DFT results

1. GaB$_{4}$N$_{3}$P$_{2}$ [Imm2]: GFN1-xTB (tight binding) computed band-gap energy 2.1 eV
2. AgBiOSe [P4/nmm], -1.5% biaxial strain in the (110) plane: HSE computed band-gap energy 1.0 eV; vs lab value: unstrained AgBiOSe (P4/nmm): band gap 0.95 eV (powder, diffuse reflectance)
3. CoSi [P6$_{3}$/mmc]: GGA-PBEsol computed band-gap energy 0.0 eV
4. Rb4ZnSb2 [R-3m]: HSE computed band-gap energy 1.3 eV
5. SnGe$_{2}$SiTe$_{8}$ [P$\bar{4}$]: HSE (remark: doubtful: it relaxed to a cell whose proportions differ from the given one's by over 8%) computed band-gap energy 1.3 eV
6. InGa$_{3}$P$_{4}$ [P3m1], -3.6% biaxial strain in the (10-10) plane, other dimensions held: r²SCAN computed band-gap energy 1.1 eV
7. BaCu$_{2}$O$_{2}$ [I4$_{1}$/amd], at 9 GPa: LAK computed band-gap energy 1.8 eV
8. ZrPd2In [Fm-3m]: WC computed band-gap energy 0.0 eV; vs lab value: band gap 0 eV (Heusler, a metal, no gap)
9. Cu$_{2}$SnTe$_{3}$ [Imm2], -1.6% biaxial strain in the (001) plane: HSE12s (remark: doubtful) computed band-gap energy 0.4 eV
10. Y2ZrN3 [P-3m1], at 4 GPa: HSE12s computed band-gap energy 0.0 eV
11. Cd$_{5}$STe$_{3}$Se [P1]: HSE computed band-gap energy 1.5 eV
12. CdHgZn$_{2}$Se$_{4}$ [R3m]: r²SCAN+D3(BJ)-ATM computed band-gap energy 0.5 eV
13. CuInTe$_{2}$ [I$\bar{4}$2d], +5.4% shear strain between [110] and [001]: HSE computed band-gap energy 0.9 eV; vs lab value: unstrained CuInTe2 (I-42d): band gap 1.0 eV
14. AuSbAs [P3m1]: r²SCAN computed band-gap energy 0.0 eV
15. Bi4S3OCl4 [P3m1]: r²SCAN+rVV10 computed band-gap energy 1.9 eV
16. Zr$_{2}$Ti$_{2}$Se$_{7}$S [Cm]: HSE06+D3(BJ) computed band-gap energy 0.1 eV
17. MgCN$_{2}$ [R$\bar{3}$m], +1% uniaxial strain along [0001]: DFT-LDA computed band-gap energy 3.5 eV
18. Cd$_{2}$HgBe$_{2}$Te$_{5}$ [R3m]: GGA-PBEsol computed band-gap energy 0.7 eV
19. MoN$_{2}$ [P$\bar{6}$m2]: optB86b-vdW computed band-gap energy 1.0 eV
20. Cs$_{2}$NaAlBr$_{6}$ [Fm$\bar{3}$m]: DFT-LDA computed band-gap energy 2.5 eV
21. La$_{3}$N$_{2}$S [P$\bar{3}$m1]: HSE computed band-gap energy 0.0 eV
22. LaGaSi [P$\bar{6}$m2]: HSE computed band-gap energy 0.0 eV
23. RbMg$_{4}$Sb$_{3}$ [P4/mmm], at 2 GPa: optB86b-vdW computed band-gap energy 0.6 eV
24. AgBi$_{2}$AsS$_{2}$ [I$\bar{4}$m2], at 1 GPa: HSE computed band-gap energy 0.0 eV